YH3 (#225), -2.4% biaxial strain in the (001) plane | PBE | calculated band gap: 0.00 eV; vs experiment: unstrained YH3 (P-3c1): band gap = 2.45 eV
Ta (Im-3m) | r²SCAN+rVV10 | atomic volume: 18.0 Å³ per atom; vs experiment: volume = 18.01 Å³/atom (diffraction)
WC (#63), -3.6% uniaxial strain along [100], other dimensions held | PBEsol | average nearest-neighbor distance ⟨dNN⟩: 2.090 Å | shortest C–neighbor distance in the first coordination shell: 2.090 Å | maximum first-shell C–neighbour separation r_max: 2.204 Å
SrAl2Si2 (P-3m1) | LAK | density of states N(E) averaged over approximately EF ± 0.2 eV: 0.040 states/eV per atom
Sc2ZrAs2S2 (#47), +3% biaxial strain in the (010) plane | SevenNet-l3i5 (machine-learned potential) | ΔE vs. the undeformed cell: 21.05 meV per atom | mean in-plane stress σ∥ (positive = tensile): 4.898 GPa
Sr2TiSnO6 (#225), +2% uniaxial strain along [110] | PBEsol | calculated Eg (direct): 3.100 eV
Zr4VN5 (R-3m) | PBEsol | mass density: 7.244 g/cm³ | average nearest-neighbor distance ⟨dNN⟩: 2.218 Å | lattice constant a: 3.173 Å | c-axis lattice parameter: 38.33 Å | mean Zr-site bond distance (CN = 6): 2.258 Å
ordered Ge0.75Si0.25O2 (#3) | PBEsol | shortest Si–neighbor distance in the first coordination shell: 1.781 Å | maximum first-shell Si–neighbour separation r_max: 1.845 Å
Cu2Ru2AsSb (P4mm) | PBEsol (remark: doubtful: it includes the strain energy of another functional's geometry) | ΔHf: -0.03 eV/atom
SnReSe4 (#10) | PBE (remark: doubtful: it includes the strain energy of another functional's geometry) | ΔHf: -0.14 eV/atom
HfZrTi2S8 (Pmm2) | PBEsol (remark: doubtful: the average over energy may be far from the value at the Fermi level itself, and can even change the other way) | density of states N(E) averaged over approximately EF ± 0.4 eV: 0.186 states/eV per atom
NiAs-type MnSb (P63/mmc) | PBE | magnetization M: 1.56 μ_B/atom; vs experiment: saturation moment per atom = 1.75 μB (0 K)
Ga3Al3PAs5 (#156), on the lattice of In3Al3PAs5 | LDA | average nearest-neighbor distance ⟨dNN⟩: 2.503 Å | mean Ga-site bond distance (CN = 4): 2.520 Å
Li2ClF (#123), +3% uniaxial strain along [100] | PBE+D3(BJ) | ΔE vs. the undeformed cell: 2.915 meV per atom | σ_uniaxial (tensile > 0): 2.400 GPa
SrMgO2 (#166) | LDA | calculated Eg (direct): 3.739 eV
In2GaAlSb4 (Pmm2), +3% uniaxial strain along [010], other dimensions held | PET-MAD-S 1.6 (machine-learned potential) | ΔE vs. the undeformed cell: 7.180 meV per atom | σ_uniaxial (tensile > 0): 2.357 GPa